Simulation summary

Compound	Symmetry	Case	Functional	Remark	Result	experimental value
Nowotny–Juza LiZnP	-	on the r2SCAN structure	HSE06 with spin-orbit coupling	-	calculated electronic band gap 1.87 eV	band gap = 2.12 eV (95 K)
rubidium-intercalated graphite (RbC8)	-	-	DFT-PBEsol	-	v_L 8.84 km/s; shear wave velocity 5.28 km/s; Debye temperature T_D 354 K	Debye temperature = 361.9 K (calorimetric, low-temperature calorimetry)
filled skutterudite LaOs4Sb12	-	-	DFT (LDA)	-	lattice parameter along the a axis 9.250 Å	a = 9.303 Å (X-ray diffraction)
romarchite (SnO)	-	-	PET-MAD (a learned potential that was trained on r²SCAN), at its own relaxed structure and not DFT's	-	formation enthalpy -1.36 eV atom⁻¹	formation enthalpy = -280.7 kJ/mol (298 K)
tetragonal ZrAl3	-	-	r²SCAN+rVV10	-	formation enthalpy -0.53 eV atom⁻¹	formation enthalpy = -196 kJ/mol (Knudsen effusion)
rhombohedral Bi2Te3	-	-	optB86b-vdW	-	formation enthalpy -0.22 eV atom⁻¹	formation enthalpy = -79.21 kJ/mol, or -0.1642 eV/atom (powder, 298 K, EMF of concentration cells)
skutterudite EuRu4Sb12	-	-	BLYP	-	lattice parameter along the a axis 9.604 Å	a = 9.282 Å (X-ray diffraction)
A15 Ti3Ir	No. 223	-	revTPSS	-	v_L 4.70 km/s; shear wave velocity 1.30 km/s; Debye temperature T_D 178 K	Debye temperature = 238 K (A15)
elpasolite Cs2AgBiBr6	-	-	PBE0	the highest of several	LO phonon frequency at Γ 171 cm⁻¹	-
SrBi2O6	No. 162	-	SCAN	-	formation enthalpy -1.38 eV atom⁻¹	-
paraelectric SbSI	Pnma	-	HSEsol	-	calculated electronic band gap 2.21 eV	optical gap = 1.95 eV (paraelectric, 300 K, optical absorption edge)
AlB2-type MgB2	No. 191	-	HSE06+D3	without LO-TO splitting	ω_max(Γ) 752 cm⁻¹	-
monoclinic NdPO4	-	-	PBE0	-	electronic contribution to the dielectric constant 3.16	-
Ta2AlC MAX phase	-	-	RPBE	-	isotropic modulus of rigidity 120 GPa; Young's modulus (isotropic average) 297 GPa; Poisson's ratio of a randomly oriented polycrystal 0.236; C11 330 GPa; C12 112 GPa; C13 122 GPa	shear modulus = 121 GPa (polycrystal, experiment), Young's modulus = 292 GPa (polycrystal, experiment), Poisson's ratio = 0.2 (211 MAX phase)
rutile FeF2	-	-	r²SCAN0	-	calculated electronic band gap 4.69 eV	-
orthorhombic Ag2SO4	Fddd	-	rVV10	-	formation enthalpy -0.91 eV atom⁻¹	formation enthalpy = -716 kJ/mol (298.15 K, evaluated thermochemical table)